{"compound": "TiHfPbCaO6", "space_group": "Pm", "system": "under 12 GPa pressure", "method": "DFT-LDA", "remark": "doubtful: the cells may differ in a second way, such as a distortion that only some of them made, so their differences needn't come from the stated change", "calculated band gap [eV]": 2.1}
{"compound": "B2 RuAl", "space_group": "Pm-3m", "system": "on the lattice of RuSi", "measured": "unstrained RuAl (Pm-3m): shear modulus = 106 GPa (polycrystal, experimental column of Table 8), Poisson's ratio = 0.28 (polycrystal, experimental column of Table 8); unstrained RuAl (B2, Pm-3m): Young's modulus = 267 GPa", "method": "PET-OMat-S (machine-learned potential)", "shear modulus (Hill average) [GPa]": 120.8, "Young's modulus (Hill average) [GPa]": 314.4, "elastic constant C11 [GPa]": 373.1, "elastic constant C12 [GPa]": 208.2, "elastic constant C44 [GPa]": 156.1, "Poisson's ratio (Hill average)": 0.301}
{"compound": "Ge2SbAlTe5", "space_group": "P3m1", "system": "ordered P3m1 structure with 30% unlike-atom pairs", "method": "rev-vdW-DF2", "volume [Å³/atom]": 29}
{"compound": "Zn2CdMgS4", "space_group": "P3m1", "system": "+0.75% strain applied along the [11-20] axis", "method": "PBE+D3(BJ)+U", "hole mass (harmonic mean over directions) [m_e]": 0.611, "energy relative to the unstrained cell [meV/atom]": 0.230, "uniaxial stress, positive in tension [GPa]": 0.488}
{"compound": "ordered AlP0.5Sb0.5", "space_group": "R3m", "method": "PET-OMat-S (machine-learned potential)", "remark": "without LO-TO splitting", "highest zone-center phonon [cm-1]": 405}
{"compound": "TiZrHfN3", "space_group": "C2", "method": "MACE-MPA-0 (machine-learned potential)", "volume [Å³/atom]": 11}
{"compound": "cubic TiPbO3", "measured": "a = 3.96 Å (cubic perovskite); TiPbO3 (tetragonal, P4mm): density = 7.95 g/cm³ (single crystal, 293 K)", "method": "DFT (PBEsol)", "lattice constant a [Å]": 3.918, "density [g/cm³]": 8.367, "mean distance to the nearest neighbour [Å]": 2.121, "shortest distance from Pb to its first shell of neighbours [Å]": 2.771, "longest distance from Pb to its first shell of neighbours [Å]": 2.771}
{"compound": "BeCd2S2Se", "space_group": "P3m1", "method": "DFT (PBE)", "formation energy [eV/atom]": -0.6}